Computed values

With HSE06 hybrid DFT, we obtain for AlYO3 [R32] (at 2 GPa) a calculated smallest valence-to-conduction band gap at the same k-point of 6.069 eV.
Calculations on SnGeSiS6 [Cc] with r2SCAN meta-GGA yield a calculated smallest valence-to-conduction band gap at the same k-point of 2.325 eV.
Calculations on Ga2AlInO6 [Cm] with r2SCAN meta-GGA yield a calculated smallest valence-to-conduction band gap at the same k-point of 2.788 eV.
With DFT-LDA, we obtain for CdCl2-type MgCl2 a calculated smallest valence-to-conduction band gap at the same k-point of 5.367 eV. In experiments on it, the band gap is 7.5 eV (estimated from Cl K X-ray emission and absorption spectra).
Calculations on KNaGeF6 [F-43m] (-1% biaxial strain in the (001) plane) with DFT (PBEsol) yield a calculated smallest valence-to-conduction band gap at the same k-point of 6.000 eV.
With DFT (PBEsol), we obtain for TiO2 [Pnma] (-4.5% biaxial strain in the (001) plane, other dimensions held) a calculated smallest valence-to-conduction band gap at the same k-point of 3.112 eV. Measurements on unstrained TiO2 (anatase, I41/amd) find a smallest direct gap of 3.5 eV.
Calculations on GaB2N2P [P3m1] (at 5 GPa) with HSE06@PBE yield a calculated smallest valence-to-conduction band gap at the same k-point of 2.373 eV.
Calculations on monoclinic CsH2PO4 [P21/m] (+3.38% shear strain between [001] and [010]) with DFT-LDA yield a calculated smallest valence-to-conduction band gap at the same k-point of 5.264 eV.
Calculations on NbScO4 [P-4m2] with DFT (PBE) yield a calculated smallest valence-to-conduction band gap at the same k-point of 2.012 eV. When NbScO4 (monoclinic wolframite-type, P2/c) is measured, the band gap is 4.8 eV (powder, UV-vis diffuse reflectance).
Calculations on ordered Sc0.5In0.5N [P3m1] with HSE06 hybrid DFT yield a calculated smallest valence-to-conduction band gap at the same k-point of 2.355 eV.
Calculations on Ga4ZnCdO8 [C2/m] (+1% biaxial strain in the (001) plane) with r²SCAN+D3(BJ) yield a calculated smallest valence-to-conduction band gap at the same k-point of 1.223 eV.
Calculations on wurtzite BP with DFT (PBEsol) yield a calculated smallest valence-to-conduction band gap at the same k-point of 2.690 eV. Experimentally, BP (F-43m) has a smallest direct gap of 4.25 eV (film, photo- and electroreflectance).